Computed values

* monoclinic CuAuI4 (copper gold iodide) (space group P2/c, #13), no spin: hybrid DFT (HSE06) calculated direct gap Eg^dir 0.58 eV, ρ 5.25 g/cc
* rhombohedral ordered Mg0.5Cd0.5I2 (space group R-3m, #166): hybrid DFT (HSE06) calculated direct gap Eg^dir 3.59 eV
* monoclinic CsAuTeO5 (space group C2/m, #12): hybrid DFT (HSE06) calculated direct gap Eg^dir 4.17 eV
* orthorhombic La3AlO6 (lanthanum aluminum oxide) (space group Cmc2_1, #36): r2SCANh calculated direct gap Eg^dir 5.63 eV, ρ 5.79 g/cc, formation energy with respect to competing phases 23 meV per atom
* rhombohedral NaMgAs (sodium magnesium arsenide) (space group R-3m, #166): r2SCAN+rVV10 calculated direct gap Eg^dir 1.65 eV
* KNaSO4 (space group P3m1): hybrid DFT (HSE06) calculated direct gap Eg^dir 7.13 eV
* orthorhombic CsSrCl3 (cesium strontium chloride) (space group Imma, #74): r2SCAN+rVV10 calculated direct gap Eg^dir 5.92 eV
* monoclinic ordered Rb0.5K0.5GeCl3 (space group P2_1, #4): hybrid DFT (HSE06) calculated direct gap Eg^dir 4.81 eV
* orthorhombic NaHSe (space group Ama2, #40): hybrid DFT (HSE06) calculated direct gap Eg^dir 3.73 eV
* tetragonal KNiF2 (potassium nickel fluoride) (space group P4/mmm, #123): hybrid DFT (HSE06) calculated direct gap Eg^dir 2.66 eV
* hexagonal BaPa2O6 (barium protactinium oxide) (space group P6_3/mmc, #194): r2SCANh calculated direct gap Eg^dir 4.66 eV, ρ 8.69 g/cc, formation energy with respect to competing phases 19 meV per atom
* monoclinic KN3 (potassium nitride) (space group C2/m, #12): hybrid DFT (HSE06) calculated direct gap Eg^dir 5.57 eV
* tetragonal CsBrF (space group I4/mmm, #139): hybrid DFT (HSE06) calculated direct gap Eg^dir 3.93 eV
* monoclinic ZrO2: hybrid DFT (HSE06) calculated direct gap Eg^dir 5.28 eV [experimental value: smallest direct gap 5.3 eV (monoclinic, electron energy loss spectroscopy)]
* orthorhombic UO3 (uranium oxide) (space group Cmcm, #63): r2SCAN+rVV10 calculated direct gap Eg^dir 2.11 eV [experimental value: UO3 (P21): band gap 2.17 eV (experimental value quoted from Idriss)]
* tetragonal SrTiO3 (space group I4/mcm, #140): hybrid DFT (HSE06) calculated direct gap Eg^dir 3.41 eV, ρ 5.16 g/cc [experimental value: band gap 3.26 eV (perovskite, single crystal, 3 K, optical absorption); SrTiO3 (perovskite, Pm-3m): density 5.12 g/cm³ (from unit-cell volume)]
* hexagonal Cs2ThO3 (cesium thorium oxide) (space group P6_3/mcm, #193): hybrid DFT (HSE06) calculated direct gap Eg^dir 4.02 eV
* tetragonal Cs2PdI5 (cesium palladium iodide) (space group P4/mmm, #123): hybrid DFT (HSE06) calculated direct gap Eg^dir 0.66 eV
* trigonal KBiZn2Te4 (potassium bismuth zinc telluride) (space group P-3m1, #164): hybrid DFT (HSE06) calculated direct gap Eg^dir 2.02 eV, ρ 5.56 g/cc, formation energy with respect to competing phases 54 meV per atom
* CaMgSi (space group P-62m), no spin: DFT (r2SCAN) calculated direct gap Eg^dir 0.12 eV [experimental value: CaMgSi (Pnma): band gap 0.26 eV (photoemission)]
* SrLa2Se4 (space group I-42d): hybrid DFT (HSE06) calculated direct gap Eg^dir 2.64 eV
* tetragonal CaBe4CN2 (space group P4/mmm, #123): hybrid DFT (HSE06) calculated direct gap Eg^dir 2.22 eV
* cubic KBa2IO6 (space group Fm-3m, #225): hybrid DFT (HSE06) calculated direct gap Eg^dir 4.97 eV
* rhombohedral CaPt(OH)6 (space group R3, #146): r2SCAN+rVV10 calculated direct gap Eg^dir 3.56 eV
* CdGaAlTe4 (space group I-4): hybrid DFT (HSE06) calculated direct gap Eg^dir 2.46 eV
* orthorhombic CsFeS2 (cesium iron sulfide) (space group Immm, #71): r2SCAN+rVV10 calculated direct gap Eg^dir 1.60 eV
* zircon-type LuVO4 (space group I41/amd): r2SCAN+rVV10 calculated direct gap Eg^dir 3.32 eV [experimental value: band gap 3.8 eV (single crystal)]
* Na2SrO2 (space group Fdd2): r2SCANh calculated direct gap Eg^dir 3.52 eV, ρ 3.25 g/cc, formation energy with respect to competing phases 131 meV per atom
* monoclinic MgP2O6 (space group C2/c, #15): hybrid DFT (HSE06) calculated direct gap Eg^dir 7.94 eV
* monoclinic Be3HCl5 (space group Cc, #9): hybrid DFT (HSE06) calculated direct gap Eg^dir 6.80 eV
* TiIrZnAl (space group F-43m): hybrid DFT (HSE06) calculated direct gap Eg^dir 1.40 eV
* half-Heusler ScPdBi: DFT-PBE calculated direct gap Eg^dir 0.14 eV